First-principles data

## rubidium chromium vanadium oxide (RbCrV2O7) [P2/c, No. 13]
HSE06 results
calculated least direct gap: 3.22 eV

## CaCo4(TeO3)4Br2 [C2/c]
r2SCAN+U+rVV10 results
calculated least direct gap: 3.15 eV

## zinc hexafluorostannate [R-3, No. 148]
HSE06 results
calculated least direct gap: 6.36 eV

## gadolinium mercury oxide (Gd2HgO4) [P-3m1, No. 164]
HSE06 results
calculated least direct gap: 3.97 eV
density: 8.28 g/cm³
energy above competing phases: -40 meV/atom

## Ba2NbO3N [Cmcm, No. 63]
HSE06 results
calculated least direct gap: 1.51 eV

## cubic lead(II) titanate
HSE06 results
calculated least direct gap: 2.74 eV

## magnesium monoxide
HSE06 results
calculated least direct gap: 6.54 eV
observed: band gap 7.5 eV (rocksalt, direct)

## Os-Sn compound OsSn [P213, No. 198]
HSE06 results
calculated least direct gap: 0.67 eV

## sodium iridium fluoride (NaIrF6) [R-3, No. 148]
HSE06 results
calculated least direct gap: 1.99 eV

## strontium calcium germanide (SrCaGe) [F-43m, No. 216]
HSE06 results
calculated least direct gap: 0.91 eV
calculated band gap with spin-orbit coupling: 0.89 eV

## K2GeSe3 [P-1, No. 2]
HSE06 results
calculated least direct gap: 2.79 eV
calculated band gap with spin-orbit coupling: 2.67 eV

## Sb2Se2S [R-3m, No. 166]
HSE06 results
calculated least direct gap: 0.31 eV
observed: Sb2Se2S (alloy, Pnma): band gap 1.25 eV (nanostructure, optical absorption)

## strontium copper tin oxide (SrCu3Sn4O12) [Im-3, No. 204]
r2SCANh results
calculated least direct gap: 2.89 eV
density: 6.96 g/cm³
energy above competing phases: 7 meV/atom

## NaSbP2S6 [P21, No. 4]
HSE06 results
calculated least direct gap: 3.10 eV

## Li2AgF4 [C2/c]
HSE06 results
calculated least direct gap: 2.93 eV

## ordered Mg0.5Hg0.5SiAs2 [I-4, No. 82]
HSE06 results
calculated least direct gap: 1.55 eV